DFT results

Q: What does GFN1-xTB (tight binding) give for 1T-TiS2 [P-3m1] (-1% uniaxial strain along [11-20]) (remark: doubtful: it relaxed to a cell whose proportions differ from the given one's by over 8%)?
A: The volume is 17.2 Å^3/atom.
Experiment gives unstrained TiS2 (P-3m1) a volume of 18.96 Å³/atom (diffraction).

Task: estimate the SevenNet-0 (machine-learned potential) result for AlGa4P2Sb3 [R3m].
Answer: K_0 48 GPa

Q: What does r²SCAN give for Ca2SrSe3 [P-3m1]?
A: The volume is 27.8 Å^3/atom.

Task: estimate the GGA-PBEsol result for TaMoPt2Al4 [Pmmm].
Answer: lowest zone-center optical phonon frequency (negative if imaginary) 76.41 1/cm

Task: estimate the HSE result for AlGaY2 [Fm-3m] (remark: without LO-TO splitting).
Answer: highest phonon wavenumber at q = 0 (without LO–TO splitting) 252 1/cm

Q: What does LDA (VWN) give for Ni2V [Cmcm]?
A: The near-Fermi-level density of states (DOS, window half-width ≈ 0.4 eV) is 1.025 states/eV per atom and the maximum atom-resolved spin moment is 0.000 μB.

Q: What does GGA-PBEsol give for Hg3ZnTeSe3 [Cm]?
A: The volume is 28.4 Å^3/atom.

Q: What does r²SCAN give for AlZr3 [Pmmn] (remark: doubtful: the average over energy may be far from the value at the Fermi level itself, and can even change the other way)?
A: The near-Fermi-level density of states (DOS, window half-width ≈ 0.2 eV) is 0.822 states/eV per atom.